Computed values

## TiNb3C2N2 (P4/mmm)
HSE06 results
volume: 10.5 Å³/atom

## Sn3Pb3S2Se4 (C2), ε_biax = +0.5% in the (010) plane
r2SCAN results
volume: 28.0 Å³/atom

## Y2SnC (R-3m)
PBEsol results
volume: 21.8 Å³/atom

## fluorite-type PbO2
r2SCAN results
volume: 12.5 Å³/atom
experimental value: PbO2 (P42/mnm): volume = 13.88 Å³/atom (diffraction)

## delafossite ScCuO2 (R-3m)
r2SCAN+D3(BJ)-ATM results
volume: 12.6 Å³/atom
experimental value: volume = 12.75 Å³/atom (diffraction)

## Ga2In2As2PSb (P2)
PBEsol results
volume: 26.1 Å³/atom

## AlPt (Pmma)
PBEsol results
volume: 14.3 Å³/atom

## Sc2TiZn (P4/mmm)
PBEsol results
volume: 18.9 Å³/atom

## SrCa2Se3 (P-3m1)
GAM results
volume: 29.1 Å³/atom

## SnPtSSe3 (P3m1)
rVV10 results
volume: 23.5 Å³/atom

## Mo2CoB2 (Immm)
r2SCAN results
volume: 10.1 Å³/atom

## Ni2B (I4/mcm), ε_biax = +2% in the (001) plane
HSE06 results
volume: 8.7 Å³/atom
experimental value: unstrained Ni2B (I4/mcm): volume = 8.82 Å³/atom (diffraction)

## TiNbZn2 (P4/mmm), +2% [100] uniaxial strain
r2SCAN results
volume: 15.6 Å³/atom

## WMoRuNi (Pmm2)
LDA results
volume: 13.4 Å³/atom

## NaBaSeF (P4/nmm)
optB88-vdW results
volume: 24.4 Å³/atom

## Cu2PbTe3 (Imm2)
PET-OMat-S (machine-learned potential) results
volume: 30.3 Å³/atom